Pt3S2Se4 in P-3m1 by rVV10 -> C33 35.42 GPa, C44 27.14 GPa, Hill-averaged Poisson ratio 0.246
CaCdMgSi2 in I-4m2 by DFT-HSE06 -> C33 126.4 GPa, C44 29.55 GPa, Hill-averaged Poisson ratio 0.277
InSnAu2Sb in P3m1 by DFT-PBEsol -> C33 83.61 GPa, C44 11.54 GPa, Drude plasma energy ħω_p averaged over directions 7.399 eV, ab-plane unscreened plasma frequency 7.400 eV, bare c-axis plasma frequency ωp,c 7.396 eV, direction-averaged resistivity scaling figure of merit (ρ0λ) 10.06 10⁻¹⁶ Ω m²
SnBaK2I6 in R3 by DFT-PBEsol -> C33 14.81 GPa, C44 5.14 GPa, Hill-averaged Poisson ratio 0.381, polycrystalline P-wave velocity 2.228 km s⁻¹, isotropic aggregate VS 0.977 km s⁻¹, Debye temperature from elastic constants 90.96 K
CaScTiPt2 in I-4m2 by DFT-HSE06 -> C33 146.4 GPa, C44 29.29 GPa, Hill-averaged Poisson ratio 0.383, polycrystalline P-wave velocity 4.172 km s⁻¹, isotropic aggregate VS 1.815 km s⁻¹, Debye temperature from elastic constants 220.5 K
HfRu2Si2 in I4/mmm by DFT-PBEsol -> C33 337.4 GPa, C44 69.16 GPa, Hill-averaged Poisson ratio 0.325, polycrystalline P-wave velocity 5.797 km s⁻¹, isotropic aggregate VS 2.954 km s⁻¹, Debye temperature from elastic constants 398.1 K
Nb2TiSi2 in P4/mbm by DFT-PBEsol -> C33 323.1 GPa, C44 150.5 GPa, Hill-averaged Poisson ratio 0.222, polycrystalline P-wave velocity 7.659 km s⁻¹, isotropic aggregate VS 4.581 km s⁻¹, Debye temperature from elastic constants 608.2 K
MoWO5 in I4mm by DFT-PBEsol -> C33 144.3 GPa, C44 14.94 GPa, Hill-averaged Poisson ratio 0.351
CoRu3Nb2 in R-3m by DFT-HSE06 -> C33 466.5 GPa, C44 106.2 GPa, Hill-averaged Poisson ratio 0.337, polycrystalline P-wave velocity 6.331 km s⁻¹, isotropic aggregate VS 3.140 km s⁻¹, Debye temperature from elastic constants 431.3 K
Al3PdSr2 in P-6m2 by DFT-PBEsol -> C33 40.23 GPa, C44 26.24 GPa, maximum phonon frequency at Γ (simulation cell) 381.2 1/cm, Hill-averaged Poisson ratio 0.288, polycrystalline P-wave velocity 4.399 km s⁻¹, isotropic aggregate VS 2.400 km s⁻¹
AgRuTi4 in P4/mmm by DFT-PBEsol -> C33 186.4 GPa, C44 87.25 GPa, Drude plasma energy ħω_p averaged over directions 3.453 eV, ab-plane unscreened plasma frequency 3.831 eV, bare c-axis plasma frequency ωp,c 2.531 eV, direction-averaged resistivity scaling figure of merit (ρ0λ) 17.07 10⁻¹⁶ Ω m²
AlNbMn in P6_3/mmc by DFT-HSE06 -> C33 209.6 GPa, C44 53.00 GPa, maximum spin magnetic moment on a single atom 3.978 μ_B, Hill-averaged Poisson ratio 0.238, polycrystalline P-wave velocity 5.937 km s⁻¹, isotropic aggregate VS 3.481 km s⁻¹
Al5Co in I4/mcm by DFT-PBEsol -> C33 228.0 GPa, C44 39.62 GPa, Hill-averaged Poisson ratio 0.293, polycrystalline P-wave velocity 7.087 km s⁻¹, isotropic aggregate VS 3.837 km s⁻¹, Debye temperature from elastic constants 514.1 K
Al4RhLaSi2 in P4/mmm by DFT-PBEsol -> C33 192.9 GPa, C44 70.20 GPa, Hill-averaged Poisson ratio 0.274, polycrystalline P-wave velocity 6.232 km s⁻¹, isotropic aggregate VS 3.478 km s⁻¹, Debye temperature from elastic constants 441.2 K; vs experiment: Debye temperature 391 K (calorimetric, T^3 term of the heat capacity below 7 K)
aluminum antimonate in I-4 by DFT-PBEsol -> C33 31.93 GPa, C44 10.33 GPa, polycrystalline P-wave velocity 3.290 km s⁻¹, isotropic aggregate VS 1.973 km s⁻¹, Debye temperature from elastic constants 243.0 K
LaMgGa2Al in I-4m2 by DFT-PBEsol -> C33 111.4 GPa, C44 45.69 GPa, Drude plasma energy ħω_p averaged over directions 4.158 eV, ab-plane unscreened plasma frequency 3.769 eV, bare c-axis plasma frequency ωp,c 4.843 eV, direction-averaged resistivity scaling figure of merit (ρ0λ) 15.41 10⁻¹⁶ Ω m²